Simulation summary

formula & space group & functional & mean atomic volume [A^3/atom] & experimental value \\
\hline
RbYbO2 & #166 & r2SCAN & 16.4 & volume 16.15 Å³/atom (diffraction) \\
MgSeO3 & Pnma & r2SCAN & 11.4 & - \\
K2FeF4 & #139 & r2SCAN+U & 16.0 & - \\
Hf4BN3 & #221 & r2SCAN & 12.1 & - \\